HfSiC$_{2}$ (P6$_{3}$mc), +0.8% (0001) biaxial strain by DFT-PBEsol => volume 13.1 Å³/atom
cubic CdSe (F-43m), at 8 GPa by DFT-PBEsol => volume 25.1 Å³/atom [experiment: CdSe (P63mc) at ambient pressure: volume = 28.05 Å³/atom (diffraction)]
δ3-MoN by DFT-PBEsol => volume 9.8 Å³/atom [experiment: volume = 10.01 Å³/atom (diffraction)]
ZrTaNb4N6 (C2/m), at 2.5 GPa by DFT-PBEsol => volume 10.6 Å³/atom
SnSSe (Cc), +1.6% uniaxial strain along [010] by DFT-r2SCAN => volume 31.0 Å³/atom
NiFeMn$_{2}$ (P4/mmm), -1.5% (100) biaxial strain by MACE-MPA-0 (machine-learned potential) => volume 12.0 Å³/atom
BiRbO$_{3}$ (Pm-3m) by DFT-PBEsol => volume 15.4 Å³/atom
PtNiSi2 (Pmn21), +3% uniaxial strain along [010] by DFT-PBEsol => volume 13.6 Å³/atom
ordered In$_{0.4}$Ga$_{0.2}$Al$_{0.4}$P (Cm), -1% (001) biaxial strain by DFT-PBE => volume 22.6 Å³/atom
Ge$_{11}$Si (Cm) by PET-OMAD-S (machine-learned potential) => volume 22.5 Å³/atom
LuLaO$_{3}$ (P3m1), uniaxial strain ε = -0.75% along [11-20] by DFT-PBEsol => volume 14.1 Å³/atom
Ta$_{2}$ZrCaO$_{8}$ (C2), -0.5% (100) biaxial strain by DFT-PBEsol => volume 11.5 Å³/atom
In$_{2}$GeSiO$_{7}$ (Cm), +1.5% (001) biaxial strain by DFT-PBE => volume 13.1 Å³/atom
Na2IBr (P4/mmm) by LAK => volume 30.4 Å³/atom
rock-salt InAs by MS2 => volume 22.5 Å³/atom [experiment: InAs (F-43m): volume = 27.79 Å³/atom (diffraction)]
Cu$_{2}$I$_{3}$ (R-3c), at 8 GPa by GFN1-xTB (tight binding) => volume 25.1 Å³/atom